DFT results

According to DFT-r2SCAN, WBi2O6 [Pca21, no. 29] (remark: or more) has a heaviest principal electron mass of 50 m_0.
At the DD-r²SCANH with spin-orbit coupling level, BaCa(CO3)2 [R-3] shows a calculated band gap E_g of 8.9 eV.
At the DFT-r2SCAN level, rock-salt ZrSe [Fm-3m] shows a magnetic moment per atom of 0.0 μ_B/atom.
At the DFT-PBEsol level, CaSrP [R3m, no. 160] shows a heat of formation of -0.9 eV per atom.
At the DFT-r2SCAN level, KAsP2O8 [C2/m, no. 12] shows a magnetic moment per atom of 0.0 μ_B/atom.
At the r²SCAN+rVV10 level, ordered SbSeI0.5Cl0.5 [Pmn21, no. 31] shows a magnetic moment per atom of 0.0 μ_B/atom.
According to r²SCAN+rVV10, BiSbO3 [P21/m] has a volume of 17 Å³ per atom.
According to a model fitted to full electron-phonon transport (PBEsol, on bands fitted to HSE06's), Cu2CaS2 [P-3m1, no. 164] has a maximum n-type power factor (direction-averaged, from a model fitted to full matrix elements) of 4.1 μW/(cm K²).
At the DFT-PBEsol level, Pt3Mg2Sr [P6/mmm, no. 191] shows a heat of formation of -0.7 eV per atom.
At the a calculation of effective masses (r²SCAN on HSE06+D3's structure, without spin-orbit coupling) level, InSeI [Pnma, no. 62] shows an average effective mass of holes of 1.01 m_0, an electron density-of-states effective mass of 0.21 m_0, an effective electron mass m_n* in the direction of lowest mass of 0.22 m_0, a heaviest principal electron mass of 0.24 m_0, an interband spacing to the next-higher band at the electron band edge of 0.48 eV and a hole density-of-states effective mass of 2.75 m_0.
At the optB88-vdW level, ThTe3 [P21/m, no. 11] shows a magnetic moment per atom of 0.0 μ_B/atom.
At the DFT-HSE06 level, V2O5 [Cmcm, no. 63] shows a calculated band gap E_g of 1.9 eV. In the lab, V2O5 (orthorhombic layered (Pmmn)) shows an optical gap of 2.38 eV (optical reflectance).
At the DFT-HSE06 level, SnAg2BaS4 [I222, no. 23] shows a calculated band gap E_g of 1.4 eV. As measured, SnAg2BaS4 (I222) has a band gap of 1.77 eV (orthorhombic, single crystal).
At the r²SCAN+rVV10 level, CsAgCdS2 [Cmme] shows a magnetic moment per atom of 0.0 μ_B/atom.
According to r²SCAN, of the electrons alone, YBr3Cl2O4 [C2/m, no. 12] has an optical anisotropy Δn of 0.530 and an index of refraction of 1.860.
At the a learned potential, Reuss's bound at 300 K, on a structure that the potential relaxed and DFT didn't level, Sr2K5P3 [P63mc, no. 186] shows a bulk modulus in the Reuss approximation at room temperature computed with a machine-learned force field of 22.3 GPa.
At the r²SCAN, quasi-harmonic to first order level, V2ZnO6 [P-1, no. 2] shows an α_V/3 at room temperature (r2SCAN) of 12.0 ppm/K, a linear thermal expansivity α averaged from 300 K to 1000 K using the r2SCAN meta-GGA of 13.3 ppm/K, an average Grüneisen parameter at room temperature (r2SCAN) of 1.12 and a r2SCAN thermal pressure coefficient at room temperature of 3.03 MPa/K.
At the DFT-r2SCAN level, Ca3Au4Ga7 [Immm] shows a calculated band gap E_g of 0.0 eV.
According to DFT-r2SCAN, HfRbF5 [P212121, no. 19] has a volume of 17 Å³ per atom. Measurements on HfRbF5 (P21/c) find a volume of 14.90 Å³/atom (diffraction).
According to DFT-r2SCAN, In3Ti9H2 [R3m, no. 160] has a heat of formation of -0.3 eV per atom.
According to DFT-r2SCAN, Li2Ge2S5 [Cmc21, no. 36] has a calculated direct band gap of 2.98 eV.
At the scattering in proportion to the density of states in r²SCAN with spin-orbit coupling level, Sn2BaAs2 [R-3m, no. 166] (temperature: 600, doping: 20) shows an n-type Seebeck coefficient S (n = 10²⁰ cm⁻³, T = 600 K, scattering rate ∝ DOS) of -87 uV/K and a Seebeck coefficient at 600 K and a hole concentration of 10²⁰ cm⁻³ (scattering rate proportional to the DOS) of 54 uV/K.
According to DFT-r2SCAN, LiN [Immm] has a volume of 9 Å³ per atom.
According to r²SCAN, on the structure from HSE06, Al2O4 [C2/m, no. 12] has a r2SCAN electronic dielectric constant ε_∞ of 2.90.